Calculations on the strontium zirconium hafnium oxide Sr2ZrHfO6 (#87) with MACE-MPA-0 (machine-learned potential) yield a mean atomic volume of 14 Å3/atom.
With EAM (force field), we obtain for the Ni-Fe compound Ni3Fe (#12) a mean atomic volume of 11 Å3/atom. Measurements on Ni3Fe (Pm-3m) find a volume of 11.14 Å³/atom (diffraction).